Computed values

WC predicts that Pt₂Ni₂GeSi₃ in Pm, No. 6 (+0.75% [100] uniaxial strain) has a DOS within ~0.2 eV of EF of 0.260 states/eV per atom.
MACE-MPA-0 (machine-learned potential) gives ZrSi₄C₃Ge₂ in P3m1, No. 156 an atomic volume of 14 Å³ per atom.
PBE+U predicts that Rb₂Nb₄V₂O₁₃ in C2/m, No. 12 has a largest on-site spin moment of 2.540 Bohr magnetons.
MACE-MPA-0 (machine-learned potential) gives InGa5Sc2N8 in P-42m (remark: without LO-TO splitting) a highest optical phonon frequency at Γ of 661 cm-1.
GGA-PBE gives Co₂NCl in P3m1, No. 156 (remark: doubtful) a magnetic moment per atom of 0.3 μB per atom.
GGA-PBEsol gives Y₃ReB₇ in Cmcm, No. 63 (-0.8% (001) biaxial strain) a ΔE vs. the undeformed cell of 1.968 meV/atom and a mean in-plane normal stress in the tension-positive convention of -3.225 GPa.
GGA-PBEsol gives Hf₃CN₂ in P3̄m1, No. 164 a DOS within ~0.2 eV of EF of 0.264 states/eV per atom.
GGA-PBEsol predicts that TaVS₅ in P2/m, No. 10 (remark: without LO-TO splitting) has a highest optical phonon frequency at Γ of 473 cm-1.
PBE+D3 gives 2H-SnS2 in P-3m1 a relative energy E_rel (reference: Fd3̄m structure) of -3.45 meV/atom.
SCAN predicts that Pb2ZrTiO6 in Pmm2 (-2.25% biaxial strain in the (001) plane, other dimensions held) has a calculated Eg of 2.7 eV.
rev-vdW-DF2 predicts that rhombohedral graphite (C) in R-3m (-2% biaxial strain in the (0001) plane) has an atomic volume of 8 Å³ per atom. When unstrained C (R-3m) is measured, the volume is 8.74 Å³/atom (diffraction).
SCAN gives η-AuSn₄ in Ccce, No. 68 (-0.75% (010) biaxial strain) an atomic volume of 25 Å³ per atom. In the lab, unstrained AuSn4 (Aea2) shows a volume of 24.84 Å³/atom (diffraction).
GGA-PBE predicts that Nb₂AsP in Imm2, No. 44 (+1% (001) biaxial strain) (remark: doubtful) has a DOS within ~0.2 eV of EF of 0.182 states/eV per atom.
GGA-PBEsol predicts that a sheet of GaI3 (on the lattice of InI3) has an electron affinity χ of 4.6 eV.
PET-OMAD-S (machine-learned potential) gives Cd₃S₂Se in P3̄m1, No. 164 an atomic volume of 21 Å³ per atom.
GGA-PBEsol gives K₂TaSbO₆ in P4/mmm, No. 123 (uniaxially strained by +3% along [110], zero transverse strain) a ΔE vs. the undeformed cell of 10.98 meV/atom and a uniaxial stress (tension positive) of 9.399 GPa.